Calculated properties

* post-perovskite NaNiF3: G0W0@HSE06 smallest direct QP gap between same-spin bands from one-shot GW on HSE06 8.73 eV, exchange splitting of the conduction band minimum from G0W0 on top of HSE06 0.00 eV, G₀W₀(HSE06) fundamental gap 8.71 eV, valence band edge spin splitting (HSE06+G0W0) 0.00 eV
* rutile FeF2 (space group P42/mnm, no. 136): G0W0@HSE06 smallest direct QP gap between same-spin bands from one-shot GW on HSE06 5.69 eV, exchange splitting of the conduction band minimum from G0W0 on top of HSE06 0.00 eV, G₀W₀(HSE06) fundamental gap 5.45 eV, valence band edge spin splitting (HSE06+G0W0) 0.00 eV
* calcite-type CrBO3: G0W0@HSE06 smallest direct QP gap between same-spin bands from one-shot GW on HSE06 5.08 eV, exchange splitting of the conduction band minimum from G0W0 on top of HSE06 0.69 eV, G₀W₀(HSE06) fundamental gap 5.03 eV, valence band edge spin splitting (HSE06+G0W0) 1.32 eV
* AgCrSe2 (space group R3m): G0W0@HSE06 smallest direct QP gap between same-spin bands from one-shot GW on HSE06 2.16 eV, exchange splitting of the conduction band minimum from G0W0 on top of HSE06 0.00 eV, G₀W₀(HSE06) fundamental gap 1.61 eV, valence band edge spin splitting (HSE06+G0W0) 0.00 eV; vs experiment: band gap 0.5 eV (ordered layered phase, single crystal, optical conductivity from reflectivity)
* Mn2OF3 (space group Imma, no. 74): G0W0@HSE06 smallest direct QP gap between same-spin bands from one-shot GW on HSE06 2.38 eV, exchange splitting of the conduction band minimum from G0W0 on top of HSE06 2.38 eV, G₀W₀(HSE06) fundamental gap 2.38 eV, valence band edge spin splitting (HSE06+G0W0) 2.27 eV
* CdCrF6 (cadmium chromium fluoride) (space group R-3, no. 148): G0W0@HSE06 smallest direct QP gap between same-spin bands from one-shot GW on HSE06 5.00 eV, exchange splitting of the conduction band minimum from G0W0 on top of HSE06 1.20 eV, G₀W₀(HSE06) fundamental gap 4.92 eV, valence band edge spin splitting (HSE06+G0W0) 1.45 eV
* FeO (iron oxide) (space group I4/mmm, no. 139): G0W0@HSE06 smallest direct QP gap between same-spin bands from one-shot GW on HSE06 2.83 eV, exchange splitting of the conduction band minimum from G0W0 on top of HSE06 0.00 eV, G₀W₀(HSE06) fundamental gap 2.43 eV, valence band edge spin splitting (HSE06+G0W0) 0.00 eV